Calculated properties

formula & symmetry & system & experiment & theory & remark & result \\
\hline
Pb$_2$ScNaO$_6$ & R3, #146 & - & - & vdW-DF-C09 & doubtful & hole mass (harmonic mean over directions) 3.721 m_e \\
Ga$_4$BPAs$_4$ & Imm2, #44 & - & - & DFT (PBEsol) & doubtful: the gap is so narrow that the bands may be inverted & electron effective mass 0.20 electron masses \\
Zn$_2$AgSc$_3$ & P$\bar{3}$m1, #164 & - & - & DFT (r2SCAN) & - & formation energy -0.37 eV per atom \\
Al$_4$Ga$_2$P$_3$Sb$_3$ & P$\bar{4}$m2, #115 & P$\bar{4}$m2-ordered, unlike-pair fraction 22% & - & hybrid DFT (HSE06) & - & calculated band gap 1.10 eV \\
TiZrAl$_4$O$_{10}$ & Amm2, #38 & - & - & DFT (PBEsol) & - & calculated band gap 3.15 eV \\
SnCu$_4$Sc & F$\bar{4}$3m, #216 & - & - & WC & - & density of states within about 0.2 eV of the Fermi level 0.684 states/eV per atom \\
HgS & R3m & - & HgS (cinnabar, P3121): longitudinal speed of sound 2.4 km/s, transverse speed of sound 1.27 km/s; HgS (phase not stated): Debye temperature 152 K (calorimetric, extrapolated to 0 K) & SOGGA & - & elastic constant C44 13.17 GPa; Poisson's ratio (Hill average) 0.384; longitudinal speed of sound in a polycrystal 3.281 km/s; transverse speed of sound in a polycrystal 1.422 km/s; elastic Debye temperature 163.2 K \\
21H-SiC & - & biaxial ε$_∥$ = +1.5%, (0001) plane & - & DFT (r2SCAN) & - & strain normal to the (0001) plane -0.261 % \\
NiCu$_7$ & Fm$\bar{3}$m, #225 & - & - & EAM (force field) & - & shear modulus (Hill average) 54.38 GPa; Young's modulus (Hill average) 144.0 GPa; elastic constant C11 174.8 GPa; elastic constant C12 117.5 GPa; elastic constant C44 83.40 GPa; highest zone-centre vibration of the computed cell 286.7 cm⁻¹ \\
InAg$_2$AuSc$_4$ & R$\bar{3}$m, #166 & - & - & BEEF-vdW & - & density of states within about 0.2 eV of the Fermi level 0.975 states/eV per atom \\
Ag$_2$USi$_2$ & P4/nmm, #129 & - & - & PET-OMat-S (machine-learned potential) & without LO-TO splitting & highest zone-center phonon 357 cm⁻¹ \\
P$_3$S$_3$O$_2$ & I4/mmm, #139 & - & - & r2SCAN+D3(BJ) & - & volume 14.2 Å³ per atom \\
Au4Zn4Ge & I4/mmm & - & - & MACE-MPA-0 (machine-learned potential) & - & shear modulus (Hill average) 3.78 GPa; Young's modulus (Hill average) 11.20 GPa; elastic constant C11 101.5 GPa; elastic constant C12 100.9 GPa; elastic constant C13 88.85 GPa; elastic constant C33 116.4 GPa \\
CSe2 & P-3m1 & - & - & HISS+SOC & doubtful: it includes the strain energy of another functional's geometry & energy relative to the P42/mnm structure 997.9 meV/atom \\
CuAgIrCo & Pmm2, #25 & - & - & r2SCAN+rVV10 & - & magnetic moment 0.66 μB per atom \\
PuS & P6$_3$/mmc, #194 & starting from the wurtzite structure & PuS (Fm-3m): volume 21.27 Å³/atom (diffraction) & SevenNet-0 (machine-learned potential) & - & volume 26.9 Å³ per atom \\
NiFe$_3$Co$_4$ & P$\bar{4}$m2, #115 & at 6 GPa & - & MS-PBEl & - & density of states within about 0.2 eV of the Fermi level 0.628 states/eV per atom; spin polarisation near the Fermi level -55.47 %; largest spin moment on one atom 2.708 μB \\
Sr2CuCrO3S & Pmmn & spins parallel & - & WC+U & - & largest spin moment on one atom 2.523 μB \\
Sn3Pb3S2Te4 & Pm & +1% uniaxial strain along [100], other dimensions held & - & hybrid DFT (HSE06) & - & calculated band gap 0.29 eV \\
Ti3Pt2NiSi3 & Imm2 & - & - & DFT (LDA) & doubtful: it includes the strain energy of another functional's geometry & formation energy -0.91 eV per atom \\
Zn$_2$Pt$_4$Sc$_3$ & C2/m, #12 & - & - & DFT (PBEsol) & - & formation energy -0.97 eV per atom \\
Zr$_2$AuAg$_3$K$_4$S$_8$ & C2, #5 & uniaxially strained by +1.6% along [001] & - & DFT (PBEsol) & - & longest distance from S to its first shell of neighbours 2.550 Å; mean transverse strain -0.510 % \\
CuPtRhTi & Pmmm, #47 & at 3 GPa & - & hybrid DFT (HSE06) & - & volume 13.6 Å³ per atom \\
PuSi$_2$ & P6/mmm, #191 & - & - & DFT (r2SCAN) & not the ground state; doubtful: the cell isn't fully relaxed & magnetic moment 1.77 μB per atom \\